compound & space group & case & theory & volume [Å³/atom] & experiment \\
\hline
tetragonal Ge₄AsP₃ & #107 & at 9 GPa & r²SCAN+SOC & 16.9 & - \\
hexagonal titanium selenide (Ti₂Se) & #194 & - & TM & 17.2 & Ti2Se (Pnnm): volume = 16.46 Å³/atom (diffraction) \\
Ba3SSe2 & P-3m1 & - & DFT (PBEsol) & 34.1 & - \\
InSc2Zr & P4/mmm & - & DFT (r2SCAN) & 23.1 & - \\
rhombohedral Sr₂CN₂O & #166 & - & MACE-MPA-0 (machine-learned potential) & 17.5 & - \\
Ca3N2 & P-3m1 & - & AM05 & 17.1 & - \\
ScIr2RhB2 & Cmmm & - & hybrid DFT (HSE06) & 12.6 & - \\
tetragonal Ru-Ti-Al compound RuTiAl & #107 & - & TM & 14.6 & - \\